Ca₃GeN₃ (R3̄, rhombohedral) / DFT (r2SCAN) / lattice parameter a: 9.196 Å / unit-cell parameter c: 9.302 Å / ρ: 3.435 g/cm3 / average nearest-neighbor distance: 2.120 Å / mean bond length at the Ge site for 3-fold coordination: 1.903 Å [observed: a = 9.208, c = 9.268 Å (powder X-ray diffraction)]
Ruddlesden–Popper Ba₃Sn₂O₇ / hybrid DFT (HSE06) / theoretical largest energy gap near the Fermi level: 3.538 eV / theoretical energy gap between occupied and unoccupied states: 3.538 eV